Simulation summary

## Mg3SbH3 in Pm-3m
DFT-PBEsol results
remark: without LO-TO splitting
highest optical phonon frequency at Γ: 567 cm-1

## LaAgSTe in P2₁/c, +0.8% biaxial strain in the (010) plane
DFT-PBE results
calculated electronic band gap: 0.7 eV

## Hf₂S₂SeTe in P3m1
DFT (LDA) results
density of states within about 0.2 eV of the Fermi energy: 0.196 states/eV per atom

## Au₇Ag in Pmmm
DFT-PBEsol results
unit-cell edge length a: 2.893 Å
b: 5.790 Å
c lattice constant: 8.090 Å
theoretical density: 18.22 g cm⁻³
avg. NN distance r_NN: 2.873 Å
shortest Ag–neighbor distance in the first coordination shell: 2.869 Å

## epsilon-FeSi in P213
hybrid DFT (HSE06) results
remark: doubtful: the step to a band edge, which was taken from another method's bands, may not hold here
calculated direct gap E_g,dir: 1.100 eV
expt.: smallest direct gap = 0.08 eV (single crystal, 4.2 K, infrared reflectivity and THz spectroscopy)

## Fe₆NiPt in P4/mmm
PET-OMat-S (machine-learned potential) results
remark: doubtful: it relaxed to a cell whose proportions differ from the given one's by over 8%
elastic stiffness coefficient c44: 95.94 GPa

## Mg₂ZrTiO₆ in Amm2
DFT-PBEsol results
calculated direct gap E_g,dir: 3.046 eV

## SiSn in F-43m
DFT (r2SCAN) results
longitudinal sound velocity v_l (polycrystalline): 5.164 km s⁻¹
v_t (polycrystal): 3.063 km s⁻¹
θ_D from elastic constants: 335.6 K

## ordered In₁.₅Ga₀.₅O₃ in R3, -1% biaxial strain in the (0001) plane
DFT-PBEsol results
unit-cell edge length a: 5.338 Å
c lattice constant: 14.37 Å
theoretical density: 7.164 g cm⁻³
avg. NN distance r_NN: 2.041 Å
shortest In–neighbor distance in the first coordination shell: 2.102 Å
longest In bond length in the first coordination shell: 2.269 Å

## Sr₄Sb₂O in I4/mmm, on the lattice of Sr4As2O
MACE-MPA-0 (machine-learned potential) results
incompressibility: 65 GPa

## NaNb₄O₅F in P4/mmm, -1% biaxial strain in the (001) plane
DFT-PBEsol results
density of states within about 0.4 eV of the Fermi energy: 0.238 states/eV per atom
E_strained − E_unstrained: 4.605 meV/atom
average in-plane stress (tensile positive): -5.473 GPa

## Co₂Ni₃Si₁₀ in Immm, +1.5% uniaxial strain along [100]
DFT (LDA) results
remark: doubtful: the average over energy may be far from the value at the Fermi level itself, and can even change the other way
density of states within about 0.4 eV of the Fermi energy: 0.180 states/eV per atom

## TaNb₂AsP₂ in Cm, +2% uniaxial strain along [100]
PET-OMat-S (machine-learned potential) results
cell volume per atom: 17 Å^3/atom

## RuIr in P-6m2
DFT (LDA) results
ΔH_f: 0.0 eV per atom

## Sc2GaAlO6 in Cm, -3% uniaxial strain along [010], other dimensions held
DFT (r2SCAN) results
E_strained − E_unstrained: 10.95 meV/atom
longitudinal stress in uniaxial tension (+) or compression (−): -11.00 GPa

## CuBiTeCl₂ in Cmcm
optB88-vdW results
average electron effective mass: 0.32 m0